First-principles data

Pt<sub>2</sub>Ni<sub>2</sub>GeSi<sub>3</sub> (Pm) was studied in PET-OMat-S (machine-learned potential) (remark: without LO-TO splitting), where its top zone-centre optical mode equals 373 1/cm.
K2NiF4-type strontium orthostannate (I4/mmm) was studied in rigid-ion Morse (force field) (remark: without LO-TO splitting), where its top zone-centre optical mode equals 752 1/cm.
Within DFT-PBE, NbAg7 (Im-3m) (remark: without LO-TO splitting) is found to have a top zone-centre optical mode of 175 1/cm.
Within DFT (r2SCAN), mercury sulfide (F-43m) (at the lattice parameters of HgSe) (remark: doubtful; without LO-TO splitting) is found to have a top zone-centre optical mode of 100 1/cm. Experimentally, HgS (F-43m) has a highest zone-centre phonon of 177 cm⁻¹ (film, optical spectra).
Within SevenNet-0+D3(BJ) (machine-learned potential), Al<sub>4</sub>Sb<sub>3</sub>Bi (P-4m2) (remark: without LO-TO splitting) is found to have a top zone-centre optical mode of 311 1/cm.
Within DFT-PBE, InAlO<sub>3</sub> (I4/mcm) (remark: without LO-TO splitting) is found to have a top zone-centre optical mode of 859 1/cm.
Within DFT-PBEsol, atokite (Pd<sub>3</sub>Sn) (+1% uniaxial strain parallel to [111]) (remark: without LO-TO splitting) is found to have a top zone-centre optical mode of 207 1/cm.
Within SevenNet-l3i5 (machine-learned potential), H<sub>2</sub>GeMoO<sub>6</sub> (R-3) (remark: without LO-TO splitting) is found to have a top zone-centre optical mode of 1280 1/cm.
Within PET-OMat-S+D3(BJ) (machine-learned potential), rutile germanium dioxide (-1% uniaxial strain parallel to [001]) (remark: without LO-TO splitting) is found to have a top zone-centre optical mode of 804 1/cm. In the lab, unstrained GeO2 (rutile-type, P42/mnm) shows a highest zone-centre phonon of 873 cm⁻¹ (300 K, micro-Raman spectroscopy).
AuAlSe<sub>2</sub> (P6<sub>3</sub>/mmc) was studied in PBEsol+D3 (remark: without LO-TO splitting), where its top zone-centre optical mode equals 414 1/cm.
NbMoN2 (P-3m1) was studied in PET-OMAD-S (machine-learned potential) (remark: without LO-TO splitting), where its top zone-centre optical mode equals 585 1/cm.
GaAl2P3 (Imm2) was studied in DFT-PBEsol (remark: without LO-TO splitting), where its top zone-centre optical mode equals 440 1/cm.